compound & symmetry & system & functional & remark & result & experiment \\
\hline
KRuBi2O6 & R3 & biaxially strained by -2.4% in the (0001) plane & LDA & - & density of states within about 0.2 eV of the Fermi energy 0.542 states/eV per atom; spin polarisation of the electronic states near the Fermi level -19.80 %; maximum atom-resolved spin moment 0.367 μB & - \\
VAg6In & P4/mmm & - & PBEsol & not the ground state & polycrystalline transverse sound velocity 1.785 km s⁻¹; Debye temperature from elastic constants 232.6 K & - \\
CrCoGe & P-62m & - & LDA & - & net magnetic moment μ 0.73 μB per atom & - \\
Fe5Cu3 & R-3m & - & PBEsol+DMFT & - & maximum PM-phase persistent d-shell moment 2.191 μB; largest instantaneous d-shell magnetic moment 2.541 μB & - \\
Ta8Ge & I4/mmm & same cell size and shape as Ta8In & PET-OMat-S (machine-learned potential) & - & elastic stiffness c44 63.19 GPa; Poisson's ratio νH in the Hill approximation 0.379 & - \\
Ti3V2N4 & C2/m & at 4 GPa & r2SCAN & - & a-axis length 9.714 Å; cell length b 2.933 Å; lattice parameter c 7.343 Å; ρ 5.664 g/cc; average nearest-neighbor distance 2.018 Å; min. V–1NN distance 1.959 Å & - \\
Mo2TiCrN4 & Imma & - & BEEF-vdW & - & theoretical energy gap 0.00 eV & - \\
YCo3 & R-3m & +0.8% axial strain in the [0001] direction & vdW-DF-cx & - & net magnetic moment μ 0.81 μB per atom & YCo3 (R-3m): net moment 0.45 μB/atom (by vibrating-sample magnetometry, on a powder) \\
CaMnRuSi2 & I-4m2 & spin-parallel state & r2SCAN & - & net magnetic moment μ 0.55 μB per atom & - \\
BaAgPSe4 & I-4 & - & PBEsol & doubtful: it relaxed to a cell whose proportions differ from the given one's by over 8% & average electron effective mass 1.48 m_0 & - \\
Na2TiF6 & P-31m & - & PBEsol & - & cell volume per atom 13.0 Å^3/atom & Na2TiF6 (P-3m1): volume 13.93 Å³/atom (diffraction) \\
laitakarite (Bi4Se3) & - & - & r2SCAN+D3(BJ) & - & cell volume per atom 30.6 Å^3/atom & volume 30.08 Å³/atom (diffraction) \\